Simulation summary

At the PET-OMAD-S (machine-learned potential) level, CrSi (space group P213) (+3% biaxial strain in the (111) plane) shows a V/N of 12.2 Å³ per atom. Experimentally, unstrained CrSi (P213) has a volume of 12.33 Å³/atom (diffraction).
According to PBEsol, Hf2TiMo3C2 (space group P3m1) (on the lattice of Hf2TiCr3C2) has a mean distance to the closest neighbouring atom of 2.257 Å and an average Mo-site bond length (3 nearest neighbors) of 2.059 Å.